{"formula": "ordered RuGe0.25Si0.75", "sg": "R3", "case": "uniaxial strain ε = -2.4% along [0001]", "xc": "GW (G₀W₀@PBE)", "remark": "doubtful: the step to a band edge, which was taken from another method's bands, may not hold here", "calculated band-gap energy [eV]": 0.3}
{"formula": "LiI", "sg": "Fm-3m", "case": "at 3 GPa", "measured": "LiI (NaCl structure, Fm-3m) at ambient pressure: band gap = 6.1 eV", "xc": "GW (G₀W₀@LDA)", "calculated band-gap energy [eV]": 6.0}
{"formula": "lutetium orthoaluminate (LuAlO3)", "sg": "Imma", "case": "+3% shear, axes [100] and [010]", "xc": "PBE0@PBE", "calculated band-gap energy [eV]": 7.2}
{"formula": "ferric orthophosphate (FePO4)", "sg": "Cmcm", "case": "biaxial ε∥ = +1%, (001) plane", "xc": "DFT (PBEsol)", "calculated band-gap energy [eV]": 0.0}
{"formula": "ordered AlP0.2As0.8", "sg": "Cm", "xc": "r2SCAN+D4", "calculated band-gap energy [eV]": 1.8}
{"formula": "AlGaB2N4", "sg": "P-42m", "xc": "PBE0@PBE", "calculated band-gap energy [eV]": 5.3}
{"formula": "orthorhombic magnesium germanium nitride", "sg": "Pna21", "case": "biaxial ε∥ = -2.25%, (001) plane", "measured": "MgGeN2 (Pna21): band gap = 4.28 eV (film, optical transmittance)", "xc": "TPSS", "calculated band-gap energy [eV]": 2.8}
{"formula": "ilmenite zinc tin trioxide", "measured": "optical gap = 3.7 eV (at an unstated temperature, by optical absorption)", "xc": "DFT (PBEsol)", "calculated band-gap energy [eV]": 1.2}
{"formula": "MgCdSn2O4", "sg": "P4mm", "xc": "HSE06 hybrid DFT", "calculated band-gap energy [eV]": 1.7}
{"formula": "RbTlMg2F6", "sg": "P4/mmm", "case": "same cell size and shape as RbKMg2F6", "xc": "PBE0@PBE", "calculated band-gap energy [eV]": 6.6}
{"formula": "RuNi2Si", "sg": "Fm-3m", "case": "same cell size and shape as RuNi2Ge", "xc": "WC", "calculated band-gap energy [eV]": 0.0}
{"formula": "Ta2AsP", "sg": "P-6m2", "case": "P-6m2 order with 25% unlike pairs", "xc": "DFT (PBEsol)", "calculated band-gap energy [eV]": 0.0}